In3CuSn (Cm) / PET-OMat-S (machine-learned potential) / V/N: 23.9 Å³ per atom
Co3NiSi8 (C2/m), -2.4% uniaxial strain along [001] / PET-MAD-S 1.6 (machine-learned potential) / V/N: 12.4 Å³ per atom
Li3NbS4 (P-43m) / r2SCAN meta-GGA / V/N: 28.0 Å³ per atom
Ta2VNb3C6 (C2/m), under biaxial strain of +1.5% in the (100) plane / PET-OMAD-S (machine-learned potential) / V/N: 10.9 Å³ per atom
InGa3Se3S (P3m1), under biaxial strain of -1% in the (0001) plane / PET-OMAD-S+D3(BJ) (machine-learned potential) / V/N: 22.9 Å³ per atom
Y5Si3 (P63/mcm), -0.5% uniaxial strain along [0001] / PET-OMAD-S (machine-learned potential) / V/N: 23.8 Å³ per atom
monoclinic CsH2PO4 (P2_1/m), -4.5% axial strain in the [001] direction / AM05 / V/N: 14.4 Å³ per atom [measured: unstrained CsH2PO4 (P21/m): volume = 14.67 Å³/atom (diffraction)]
PdPtSbSn (P3m1) / DFT (PBE) / V/N: 21.4 Å³ per atom